First-principles data

Sn9Si7 (space group Cm, monoclinic), +2.4% biaxial strain in the (001) plane by r2SCAN meta-GGA → energy relative to the unstrained cell 9.778 meV/atom, mean in-plane stress, positive in tension 2.225 GPa
NiAs-type cobalt monoarsenide by SevenNet-l3i5 (machine-learned potential) → elastic Debye temperature 372.8 K [experiment: CoAs (orthorhombic MnP-type, Pnma): Debye temperature 397 K (single crystal, calorimetric, heat capacity)]
Al2BiLaO6 (space group Fm-3m, cubic) by RPBE → volume 11.3 Å³ per atom
Ni3Pd2PtCo2 (space group Pmm2, orthorhombic), +1.5% shear strain between [001] and [100] by PET-OMat-S (machine-learned potential) → energy relative to the unstrained cell 0.964 meV/atom, shear stress 1.617 GPa
Cd3MgTe4 (space group Pm, monoclinic) by GGA-PBEsol → lattice constant a 7.497 Å, lattice constant b 4.582 Å, lattice constant c 7.925 Å, density 5.318 g/cm³, mean distance to the nearest neighbour 2.799 Å
Ba2AlTaO6 (space group P4/mmm), +3.6% shear strain between [100] and [001] by r2SCAN meta-GGA → computed smallest direct gap 1.636 eV
TiAg (space group P4/nmm) by GGA-PBEsol → density of states within about 0.2 eV of the Fermi level 0.562 states/eV per atom, mean Fermi velocity 4.157 10⁵ m/s, Drude plasma energy (mean over directions) 4.064 eV, Drude plasma energy (in the basal plane) 4.372 eV, Drude plasma energy (along c) 3.366 eV, resistivity times mean free path, ρλ (mean over directions) 12.91 10⁻¹⁶ Ω m²
BaInBO3F2 (space group P-62c) by GGA-PBEsol → shear modulus (Hill average) 30.53 GPa, Young's modulus (Hill average) 79.74 GPa, elastic constant C11 133.0 GPa, elastic constant C12 83.00 GPa, elastic constant C13 32.73 GPa
YSc3InN5 (space group Cmcm) by GGA-PBEsol → energy of formation -1.53 eV per atom
TiZrSr2O6 (space group I4/m, tetragonal), +1% uniaxial strain along [001], other dimensions held by rigid-ion Morse (force field) → energy relative to the unstrained cell 1.146 meV/atom, uniaxial stress, positive in tension 2.747 GPa
GaIn2ScN4 (space group Cmmm, orthorhombic), +1.5% uniaxial strain along [001] by GGA-PBE → energy relative to the unstrained cell 1.393 meV/atom, uniaxial stress, positive in tension 2.642 GPa
TaMoP2Cl2 (space group P-6m2), at 1 GPa by DFT-LDA → density of states within about 0.2 eV of the Fermi level 0.651 states/eV per atom